Calculated properties

GaAs, doped with 10^18.3 cm⁻³ Zn, grown at 475 °C with anion share 0.33 and 10^−1 bar of hydrogen, annealed at 475 °C / VASP (PBEsol with hybrid band edges) / log10 of the holes per cm³ 18.30 / acceptor level 0.0223 eV / log10 of the compensating charge per cm³ 13.53 / supersaturation -0.120 eV
vacancy on a threefold site of polar HfO₂ at a relative chemical potential Δμ(O) of −2 eV / our DFT code (r²SCAN, Freysoldt) / depth of the first electron 2.23 eV / relaxation energy of the first electron 1.04 eV / correlation energy U 0.528 eV / binding energy 0.000 eV
UMoO₆ (uranyl molybdate) in P-1, No. 2 / hybrid DFT (HSE06) / calculated least direct gap 3.02 eV
SnInF₃ in P-1, No. 2, against: Si / G₀W₀@r²SCAN / calculated band gap by G0W0 3.72 eV
antifluorite lithium sulfide in Fm-3m, No. 225 / DFT (r2SCAN) / energy of formation -1.51 eV per atom [measured: formation enthalpy -441.4 kJ/mol (298 K)]
Pd2PtSn3 in Cmcm / DFT (r2SCAN) / energy of formation -0.53 eV per atom
ULaO₄ in R-3m, No. 166 / PET-OMat, on slabs that it relaxed and DFT didn't / mean surface energy of the equilibrium shape, from slabs that a learned potential alone relaxed 0.59 J/m² / share of the equilibrium shape on its main form of face, from slabs that a learned potential alone relaxed 94 % / flatness of the equilibrium shape, from slabs that a learned potential alone relaxed 1 / elongation of the equilibrium shape, from slabs that a learned potential alone relaxed 1.67 / sphericity of the equilibrium shape, from slabs that a learned potential alone relaxed 0.79
pyrochlore yttrium dititanate / a hybrid's calculation of manganese's light (HSE06 ΔSCF on r²SCAN+U's structure, scaled to measurement) / energy of Mn⁴⁺'s ²E line 1.87 eV
PtSiS in P2₁3, No. 198, (201) surface plane / DFT (r2SCAN) (remark: may be polar) / surface energy 1.57 J/m²
NbAg₃S₄ in I-42m, No. 121 / DFT (r2SCAN) / volume 23.5 Å³ per atom
Pd₂B in Pnnm, No. 58 / DFT (PBE) / volume 12.9 Å³ per atom [measured: volume 12.47 Å³/atom (diffraction)]
spinel MgGa2O4 in Fd-3m, ion: Mg, by: vacancy, directions: 1 / r²SCAN (on a learned potential's structures, which DFT didn't relax again where its forces were small, with any size correction from that potential's own relaxations) / migration barrier for Mg by vacancies 0.48 eV
Cu₃Y₂CaSi₃ in P-6m2, No. 187 / DFT (r2SCAN) / net moment 0.00 μB per atom
Os₃Pt/Os(0001) at 400 °C and 100 Pa / VASP (RPBE) / lowest exchange energy with the second layer 1.24 eV / barrier of O + H 1.43 eV / barrier of OH + H 0.99 eV / log10 of the cleaning time in seconds 0.77
PtSrGe₃ in I4mm, No. 107, (112) surface plane / r²SCAN+rVV10 / surface energy 1.02 J/m²
pyrite-type zinc disulfide / DFT (r2SCAN) / static permittivity 16.4